DFT results

Task: estimate the DFT-r2SCAN result for SrCd2Ge2 (No. 139).
Answer: resistivity times mean free path, ρλ (along c) 13.99 10⁻¹⁶ Ω m²

Task: estimate the DFT (LDA) result for silicon disulfide (No. 137).
Answer: volume 19.8 Å³/atom
Measurements on SiS2 (I-42d) find a volume of 21.34 Å³/atom (diffraction).

Task: estimate the evGW@r2SCAN result for 4H-zinc sulphide (at p = 7.5 GPa).
Answer: calculated smallest direct gap 4.429 eV
Experiment gives ZnS (4H, P63mc) at ambient pressure a band gap of 3.85 eV.

Q: What does BLYP give for SnGeC2 (No. 65)?
A: The volume is 15.8 Å³/atom.

Q: What does DFT-r2SCAN give for SnPt2SSe5 (No. 156) (remark: doubtful: it includes the strain energy of another functional's geometry)?
A: The energy of formation is -0.43 eV/atom.

Task: estimate the MACE-MPA-0 (machine-learned potential) result for Sr5ZnO6 (No. 12).
Answer: bulk modulus 72 GPa

Q: What does DFT-PBEsol give for W4C2SiGe (No. 187)?
A: The bulk modulus is 257 GPa.

Task: estimate the DFT (LDA) result for Ta3Pd (Pm-3n).
Answer: lowest optical phonon at the zone centre (negative if imaginary) 87.19 cm⁻¹